| Compound | Space group | Case | measured | Theory | Calculated Eg^dir [eV] |
|---|---|---|---|---|---|
| tetragonal LiH2N | - | at 2 GPa | - | GLLB-SC | 6.843 |
| O6 Si1 Te2 | P21/c, monoclinic | - | - | PW91 | 3.575 |
| ordered Mg0.5Zn0.5Te | R3m, rhombohedral | - | - | RPBE | 1.397 |
| rubidium antimonide | Fm-3m, cubic | at 2 GPa | Rb3Sb (cubic, Li3Bi type, Fm-3m): band gap = 1.0 eV (p-type) | GW (G₀W₀@PBE) | 2.547 |
| ordered Hf0.5Zr0.5O2 | Pc, monoclinic | - | - | HSE06@PBE | 6.305 |
| N2 O1 Ti2 | Cmc21, orthorhombic | -3% biaxial strain in the (100) plane | - | PBE0 | 4.134 |
| ordered Ba0.5Sr0.5TiO3 | Pm, monoclinic | at 2 GPa | Ba0.5Sr0.5TiO3 (alloy, Pm-3m): smallest direct gap = 3.96 eV (film, optical transmittance) | r2SCAN | 2.920 |
| LiCuHgI4 | P222 | - | - | optB88-vdW+U | 1.084 |
| SnPtS3Se | P3m1 | - | - | optB88-vdW | 1.214 |
| β-indium monoselenide | - | - | band gap = 1.34 eV (as the energy of the lowest free exciton, at 17 K, by optical absorption, on a single crystal) | PBE+D3 | 0.312 |
| Cd1 Pb1 Se1 Te1 | P3m1, trigonal | - | - | LDA | 1.149 |
| Ge3 O8 Zr1 | Cm, monoclinic | - | - | mBJ | 4.510 |
| paraelectric lithium tantalate | - | - | LiTaO3 (R3c): smallest direct gap = 4.9 eV (298 K) | HSE06@PBE | 5.137 |
| BaPbSn2O6 | I4mm | on the lattice of BaPbTi2O6 | - | HSE06 | 4.106 |
| 3C-SiC | F-43m | +2% biaxial strain in the (111) plane | unstrained SiC (3C, F-43m): smallest direct gap = 6.0 eV (298 K) | LDA | 4.318 |
| lithium selenate | Cmcm, orthorhombic | on the lattice of Li2SO4 | - | HSE06@PBE | 5.997 |